First-principles data

crystal, symmetry, case, method, remark, computed energy gap [eV], expt.
Nb4CN3, Amm2, P-6m2 order, DFT-LDA, -, 0.00, -
ScPbSe2I, I-4m2, -, DFT (PBEsol), -, 0.86, -
MgBi2TiS6, R3, -, DFT (PBE), -, 0.85, -
ordered MoS1.5Se0.5, Pmn21, +1.5% isotropic strain within the (010) plane, PBE+D3(BJ), -, 0.56, "MoS1.5Se0.5 (alloy, P63/mmc): optical gap = 1.79 eV (1 layer, photoluminescence)"
ordered W0.5Mo0.5S2, P-6m2, -, r2SCAN+rVV10, -, 0.99, "W0.5Mo0.5S2 (alloy, P63/mmc): band gap = 1.4 eV (photoluminescence at ambient conditions)"
Cs2SnI6, Fm-3m, "+1% biaxial strain in the (110) plane, other dimensions held", HSE06@PBE, -, 1.01, -
Mn2Ir4HgGe, R-3m, +3% isotropic strain within the (0001) plane, DFT (PBE), -, 0.00, -
Cu2O, Pn-3m, -, HSE06 hybrid DFT, -, 2.13, band gap = 2.2 eV (direct)
spinel CdIn2O4, -, -, DFT (PBEsol), -, 0.80, -
InGa5Te5Se, -, "sheet, +2.25% in-plane biaxial strain", HSE06@PBE, -, 1.75, -
HfWO5, Pmma, at 10 GPa, DFT-LDA, doubtful: the gap is so narrow that the bands may be crossed or inverted, 0.04, -
PbTiTa2Se8, Cm, +2.4% isotropic strain within the (001) plane, DFT (PBEsol), -, 0.00, -
TiMoC, P3m1, +0.5% uniaxial strain along [0001], TPSS, -, 0.00, -
NaNbO3, R3m, -, GW (G₀W₀@PBE), -, 3.84, NaNbO3 (Pbcm): band gap = 3.26 eV
ordered Sc0.5In0.5N, R-3m, -1.2% isotropic strain within the (0001) plane, r2SCAN meta-GGA, -, 2.21, -
wurtzite ZnTe, P63mc, -, GW (G₀W₀@PBE), -, 1.96, "ZnTe (P63mc): band gap = 2.3 eV (nanostructure, micro-photoluminescence of single nanowires at room temperature)"